DFT results

DFT-r2SCAN run on H8Si9C4O15F6 (space group P1) finished: crystal density = 1.81 g/cc, E_hull (compound itself excluded from the hull) = 25 meV atom⁻¹, cohesive energy of the solid = 5.57 eV per atom
PET-MAD, on structures that it relaxed and DFT didn't run on Bi2Sc3Zr3N4 (space group Pnnm), (010) surface (remark: on (010), next to Sc and Zr) finished: MLIP energy of adjacent coadsorbed H2O fragments (MLIP-relaxed structures) = -4.10 eV
DFT-r2SCAN run on Li2Si2O3Se2 (space group P2) finished: crystal density = 2.72 g/cc, E_hull (compound itself excluded from the hull) = 62 meV atom⁻¹, cohesive energy of the solid = 4.94 eV per atom
DFT-PBEsol run on CsLa2Ir2Si7 (space group Cmcm) finished: crystal density = 6.71 g/cc, E_hull (compound itself excluded from the hull) = 59 meV atom⁻¹, electronic density of states at the Fermi level N(E_F) = 0.33 per eV per atom
r²SCAN+U run on lithium bismuthate (LiBiO3) (space group Pnna) finished: crystal density = 7.18 g/cc
RPBE run on ScTiN (space group P4/nmm), (110) surface, slab: large finished: E_ads(H) from RPBE = -0.80 eV, E_ads(S) from RPBE = -3.36 eV, difference in energy of adsorption (H minus S) at the GGA-RPBE level = 2.56 eV
r²SCAN+rVV10 run on KNa5(C2O4)3 (space group P-1) finished: crystal density = 2.43 g/cc, E_hull (compound itself excluded from the hull) = 33 meV atom⁻¹, cohesive energy of the solid = 5.30 eV per atom
HSE06 (on a learned potential's structures, which DFT didn't relax again where its forces were small, with any size correction from that potential's own relaxations, and in HSE06's lattice) run on nickel antimonate (NiSb2O6) (space group P4_2/mnm), ion: Cu, by: interstitial, directions: 1 finished: E_m (Cu_i, lowest-barrier path, HSE06) = 1.25 eV
DFT-r2SCAN run on zinc aluminum selenide (ZnAl2Se4) (space group Fd-3m), (111) face (remark: may be polar) finished: surface energy γ = 0.93 J/m2
DFT-r2SCAN run on V3CrRe5Al (space group I4/mmm) finished: atomic volume = 13.7 Å³ per atom
r²SCAN+rVV10 run on Li3La2As3 (11-21) (space group P6_3/mcm) finished: ionization energy = 3.31 eV
a hybrid's calculation of manganese's light (HSE06 ΔSCF on r²SCAN+U's structure, scaled to measurement) run on Mg2HfO4 (space group P4122) finished: Mn²⁺ photoluminescence (PL) energy = 2.42 eV
the study of doping limits (r²SCAN, against HSE06's band edges) run on Mg3Al2Ge3P8 (space group P-4) finished: p-type Fermi level limit above E_v = 1.01 eV, n-type doping limit below the conduction band minimum = 0.77 eV, doping limit (lesser of n-type and p-type) = 0.77 eV
DFT-r2SCAN run on ZnAl2As2Te (space group Cc) finished: atomic volume = 24.6 Å³ per atom
DFT-r2SCAN run on B3As2P (space group Cc) finished: net magnetization = 0.00 μB per atom
DFT-HSE06 run on Ba2HgSe2 (space group P4/nmm) finished: calculated bandgap energy = 0.74 eV
DFT-r2SCAN run on LaCd3PSe3 (space group R3m) finished: electronic part of the relative permittivity at the r²SCAN level = 7.43
DFT-r2SCAN run on V2Ru3Te (space group I4/mmm) finished: K_0 = 54 GPa
r²SCAN+rVV10 run on KLa2AsSe2 (space group P-3m1) finished: E_form = -2.00 eV per atom
r²SCAN+rVV10 run on RbLi2Bi3Se6 (001) (space group C2/m) (remark: about 2.1 eV more on a face of like energy) finished: depth of the valence band maximum below the vacuum level in semilocal DFT = 2.43 eV, CBM depth below vacuum (semi-local functional) = 1.01 eV
DFT-r2SCAN run on MgZn(CN2)2 (space group I2_12_12_1) finished: net magnetization = 0.00 μB per atom
DFT-r2SCAN run on MgGa2GeO6 (space group R3) finished: K_0 = 216 GPa
DFT-r2SCAN run on bismuth scandate (BiScO3) (space group Pnma) finished: modulus of rigidity (G) = 48 GPa, Young's modulus (Y) = 122 GPa
r²SCAN+rVV10 run on Ba3Zr2S7 (space group C2/m) finished: crystal density = 4.27 g/cc, E_hull (compound itself excluded from the hull) = 8 meV atom⁻¹, cohesive energy of the solid = 5.55 eV per atom
r²SCAN+rVV10 run on LiMg3InTeSe4 (space group P1) finished: net magnetization = 0.00 μB per atom
DFT-r2SCAN run on Dy2CrO6 (space group C2/c) finished: modulus of rigidity (G) = 39 GPa, Young's modulus (Y) = 105 GPa
r²SCAN+rVV10 run on CsBa4Si5 (space group Pmmn) finished: crystal density = 3.82 g/cc, E_hull (compound itself excluded from the hull) = 28 meV atom⁻¹, cohesive energy of the solid = 3.83 eV per atom, electronic density of states at the Fermi level N(E_F) = 0.57 per eV per atom
RPBE run on Ti4Au2SiN2 (0001) (space group P6_3/mmc), slab: large finished: E_ads(O) from RPBE = 2.34 eV
r²SCAN+rVV10 run on lanthanum (La) (space group P6_3/mmc) finished: atomic volume = 37.6 Å³ per atom; vs expt.: La (Fm-3m): volume 37.30 Å³/atom (diffraction)
DFT-PBEsol run on Pa4Tc7Ge6 (space group Im-3m) finished: crystal density = 11.79 g/cc, electronic density of states at the Fermi level N(E_F) = 0.61 per eV per atom
DFT-PBEsol run on Sr2Sc7Hf2In3C3O2 (space group P4mm) finished: K_0 = 79 GPa
DFT-r2SCAN run on Mn2CoNiGe2 (space group P21/m), neutral Co vacancy, Co-rich finished: defect formation enthalpy ΔH_f = 0.82 eV